At the r2SCAN+rVV10 level, monoclinic RhSnTe in P21/c shows a cell volume per atom of 22 Å3/atom.

At the r2SCAN+rVV10 level, tetragonal TmCu2Ge2 in I4/mmm shows a cell volume per atom of 16 Å3/atom. In the lab, it shows a volume of 16.46 Å³/atom (diffraction).

At the r2SCAN+U level, orthorhombic Fe2SiO4 in Pnma shows a cell volume per atom of 11 Å3/atom. In the lab, it shows a volume of 10.96 Å³/atom (296 K, diffraction).

According to r2SCAN0, orthorhombic Sr2SiO4 in Cmc21 has a cell volume per atom of 12 Å3/atom.

At the r2SCAN level, Al5As3Se3 in Pmm2 shows a cell volume per atom of 24 Å3/atom.

At the HSE06 level, orthorhombic AgMg2AlS4 in Pmn21 shows a cell volume per atom of 22 Å3/atom.

At the r2SCAN+rVV10 level, tetragonal GdPt3Si in P4mm shows a cell volume per atom of 18 Å3/atom.

At the r2SCAN level, tetragonal Ti6Zn5In in P4/mmm shows a cell volume per atom of 16 Å3/atom.

At the r2SCAN level, tetragonal Zn2SnGeP4 in I-4 shows a cell volume per atom of 21 Å3/atom.

At the r2SCAN level, Li7Mg2 in P-3m1 shows a cell volume per atom of 21 Å3/atom.

At the r2SCAN level, tetragonal LaPtGe in I41md shows a cell volume per atom of 23 Å3/atom.

At the r2SCAN level, orthorhombic Ho2AgO4 in Cmce shows a cell volume per atom of 13 Å3/atom.

At the r2SCAN level, Ni6GaSi in P4/mmm shows a cell volume per atom of 11 Å3/atom.

At the r2SCAN level, cubic Ba2HfSnO6 in Fm-3m shows a cell volume per atom of 14 Å3/atom.

At the r2SCAN level, GdIr in Cmcm shows a cell volume per atom of 22 Å3/atom.

According to r2SCAN, rhombohedral Sc2SnP in R-3m has a cell volume per atom of 22 Å3/atom.

At the r2SCAN level, orthorhombic Sr4Nb3O10 in Pbca shows a cell volume per atom of 14 Å3/atom.

At the r2SCAN+rVV10 level, monoclinic Na3TiSe3 in C2/m shows a cell volume per atom of 25 Å3/atom.

At the r2SCAN+rVV10 level, monoclinic KSrN4 in C2/m shows a cell volume per atom of 16 Å3/atom.

According to r2SCAN, hexagonal Ba2Rh12Sb7 in P-6 has a cell volume per atom of 19 Å3/atom.

At the r2SCAN level, SrBe3O4 in P-62c shows a cell volume per atom of 10 Å3/atom. Measurements on it find a volume of 10.21 Å³/atom (diffraction).

At the r2SCAN level, FePt8 in I4/mmm shows a cell volume per atom of 15 Å3/atom.

According to r2SCAN, SrGe4O9 in C2 has a cell volume per atom of 13 Å3/atom. When SrGe4O9 (P321) is measured, the volume is 12.60 Å³/atom (293 K, diffraction).

According to r2SCAN, orthorhombic NbRuB in Pmma has a cell volume per atom of 12 Å3/atom.